Computed values

crystal, symmetry, system, experimental value, theory, remark, result
rhombohedral SnGe3Si2N8, "R3m, #160", -, -, DFT-PBEsol, -, mean atomic volume 9.9 Å3/atom
Na7LiTe4, P-43m, -, -, DFT-PBEsol, -, density ρ 3.057 g/cm3; average nearest-neighbor distance 3.075 Å; cell parameter a 7.169 Å; average nearest-neighbor distance around Li (CN = 4) 3.014 Å; average nearest-neighbor distance around Na (CN = 4) 3.118 Å
Mg6TiO8, Fm-3m, -1.5% uniaxial strain along [001], -, MS1, -, mean atomic volume 10.0 Å3/atom
orthorhombic CuPS, "Pmn21, #31", -, -, r2SCAN-L, -, DOS within ~0.2 eV of EF 0.351 states/eV per atom
B1 KF, -, -, highest zone-centre phonon 185.8 cm⁻¹, DFT (r2SCAN), without LO-TO splitting, highest Γ-point phonon frequency 197 1/cm
γ-InSe, -, (0001)-plane biaxial strain: +1.2%, "unstrained InSe (rhombohedral, R3m): smallest direct gap 1.35 eV", r2SCANh, -, computed minimum direct band gap 0.996 eV
InGaAl4P6, P3m1, "-3% biaxial strain in the (0001) plane, other dimensions held", -, GFN1-xTB (tight binding), -, E(ε) − E(0) 22.96 meV atom⁻¹; average of the two in-plane principal stresses (tension taken as positive) -5.877 GPa
cubic Cu7Ge, "Fm-3m, #225", -, -, BEEF-vdW, -, mean atomic volume 12.7 Å3/atom
rhombohedral HgSnCl6, "R-3, #148", -, -, DFT (r2SCAN), -, lowest zone-center optical phonon frequency (negative if imaginary) 44.45 1/cm
trigonal In2Ga6Se7S, "P3m1, #156", -, -, CAM-B3LYP, -, computed minimum direct band gap 3.969 eV
tetragonal RhCu4, "I4/m, #87", -, -, hybrid DFT (HSE06), -, DOS within ~0.4 eV of EF 0.285 states/eV per atom; GH 49.35 GPa; Hill Young's modulus EH 133.6 GPa; c11 206.8 GPa; c12 115.2 GPa; c13 134.6 GPa
rhombohedral Sc2ZnSnO6, "R3, #146", uniaxial [0001] strain of -2%, -, DFT (r2SCAN), -, mean strain normal to the load axis 0.490 %